monoclinic Pb₅S₂I₆ (#12) / LAK / V/N 40 Å³/atom [experiment: volume 35.26 Å³/atom (diffraction)]
rock-salt TmAs (Fm-3m) / r2SCAN+D4 / V/N 23 Å³/atom [experiment: volume 23.28 Å³/atom (diffraction)]
beta-FeSO₄ / B3LYP / V/N 12 Å³/atom [experiment: volume 11.81 Å³/atom (293 K, diffraction)]
monoclinic MnCoNiLi₃O₆ (#5) / B3LYP / V/N 9 Å³/atom
CdI2-type GeI₂ (#164) / vdW-DF2 / V/N 41 Å³/atom [experiment: GeI2 (P-6m2): volume 32.94 Å³/atom (diffraction)]
rutile-type OsO₂ / BEEF-vdW / V/N 11 Å³/atom [experiment: volume 10.75 Å³/atom (diffraction)]
monoclinic KSb (#14) / vdW-DF-cx / V/N 38 Å³/atom [experiment: volume 37.95 Å³/atom (diffraction)]
tetragonal AlCuTe₂ (#122) / PBE / V/N 28 Å³/atom
marcasite-type OsSb₂ / revPBE / V/N 22 Å³/atom [experiment: volume 21.26 Å³/atom (diffraction)]
CsSCN (Pnma) / HSE06 / V/N 28 Å³/atom [experiment: volume 26.31 Å³/atom (diffraction)]
cubic EuB₆ (#221) / vdW-DF3-opt2 / V/N 10 Å³/atom [experiment: volume 10.51 Å³/atom (diffraction)]
rock-salt MgS (Fm-3m) / r2SCANh / V/N 18 Å³/atom [experiment: volume 17.61 Å³/atom (diffraction)]
half-Heusler TiNiSn (F-43m) / PET-OMat (a learned potential that was trained on PBE), at its own relaxed structure and not DFT's / V/N 18 Å³/atom [experiment: volume 17.44 Å³/atom (diffraction)]
Sr2CuO2Br2 (I4/mmm) / r2SCANh / V/N 20 Å³/atom [experiment: volume 19.50 Å³/atom (diffraction)]